compound  symmetry  system  functional  remark  result  lab value
Ag  Im-3m  -  r2SCAN  -  volume 17 Å^3/atom  Ag (Fm-3m): volume 17.06 Å³/atom (diffraction)
Nb5CN4  R-3m  -  revTPSS  -  D(E) averaged from about 0.2 eV below to about 0.2 eV above EF 0.411 states/eV per atom  -
SnPbTi2O6  R-3  -  PBEsol  -  formation energy from the elements -2.2 eV/atom  -
InAlSbAs  Pmm2  on the lattice of InGaSbAs  PET-MAD-S 1.6 (machine-learned potential)  -  VRH shear modulus G 26.13 GPa; VRH Young's modulus 67.59 GPa; Poisson's ratio νH in the Hill approximation 0.293; longitudinal wave velocity of the polycrystalline aggregate 4.266 km/s; speed of sound (shear waves, polycrystal) 2.307 km/s; Debye temperature from elastic constants 250.6 K  -
B4SbP3  P-43m  biaxial ε∥ = +2%, (110) plane  PBE  -  average electron effective mass 0.33 mₑ  -
Pd2ThSi2  I4/mmm  +2.4% equibiaxial strain in (001), other strain components zero  r2SCAN  -  average nearest-neighbor distance ⟨dNN⟩ 2.629 Å; min. Si–1NN distance 2.410 Å; largest Si–ligand distance in the first coordination shell 2.521 Å  -
ordered Hf0.5Ti0.5VO4  Cmm2  lattice fixed to that of HfNb2TiO8  PW91  -  theoretical VBM–CBM gap 0.0 eV  -
AlCu  R-3m  -1.2% uniaxial strain along [0001]  PBEsol  -  D(E) averaged from about 0.2 eV below to about 0.2 eV above EF 0.312 states/eV per atom; average Fermi velocity 9.688 10⁵ m/s; strain energy 1.311 meV atom⁻¹; stress along the uniaxial loading direction (positive for tension) -2.740 GPa  -
AgLiSb2F12  R-3m  at 5 GPa  HSE06@PBE  -  theoretical VBM–CBM gap 3.6 eV  -
ordered Sn0.125Si0.375Ge0.5  Pmm2  biaxial ε∥ = -3%, (001) plane  PBEsol  -  volume 22 Å^3/atom  -
GeC5  P3m1  +2.4% biaxial strain in the (0001) plane, other dimensions held  PBEsol  -  average electron effective mass 0.44 mₑ  -
ZB InP  -  biaxial ε∥ = -1%, (001) plane  GFN1-xTB (tight binding)  without LO-TO splitting  top zone-centre optical mode 338 cm^-1  unstrained InP (zinc blende (B3), F-43m): highest zone-centre phonon 306.9 cm⁻¹ (confocal micro-Raman)
CdZnMg4O6  Pm  biaxial ε∥ = -0.5%, (001) plane  r2SCAN  -  average electron effective mass 0.32 mₑ  -
InAlO3  Pm-3m  at 3 GPa  PBE+D3(BJ)  -  D(E) averaged from about 0.2 eV below to about 0.2 eV above EF 0.236 states/eV per atom  -
cubic ZrMgF6  -  5 GPa  PBE  -  lattice parameter along the a axis 7.902 Å; D_calc 3.089 g/cc; average nearest-neighbor distance ⟨dNN⟩ 1.955 Å; min. Mg–1NN distance 1.948 Å; largest Mg–ligand distance in the first coordination shell 1.948 Å; change in cell volume -5.613 %  -
Y2GaBN4  P3m1  -  PET-OMat-S (machine-learned potential)  -  lowest zone-center optical phonon frequency (negative if imaginary) -361.2 cm^-1  -
NbLaBa2O6  Fm-3m  lattice fixed to that of Ba2LuNbO6  MACE-MPA-0 (machine-learned potential)  -  bulk modulus B0 202 GPa  -
Al5PtNi  R3m  -  PET-OMat-S (machine-learned potential)  -  volume 15 Å^3/atom  -
Al2GaPAs2  P3m1  -1% uniaxial deformation along [0001]  PBEsol  -  total (electronic + ionic) dielectric constant 12  -
Mo2WNbS8  Cm  -2.4% uniaxial deformation along [010]  GFN1-xTB (tight binding)  doubtful: the average over energy may be far from the value at the Fermi level itself, and can even change the other way  D(E) averaged from about 0.4 eV below to about 0.4 eV above EF 0.360 states/eV per atom  -
HgIn  P-6m2  -  r2SCAN  without LO-TO splitting  top zone-centre optical mode 105 cm^-1  -
ordered Al0.75In0.25N  P-43m  P-42m-type ordering  SCAN  -  ΔE relative to the P-43m configuration 0.000 meV atom⁻¹  -
ZrHf2S2Se4  -  isolated sheet  optB86b-vdW  -  ionization energy 5.9 eV  -
Mn2YDyO6  P3  -  r2SCAN  4f levels left out  theoretical Eg sampled on the k-grid (possibly larger than the full-zone gap, set to 0 when less than 0.1 eV) 0.00 eV  -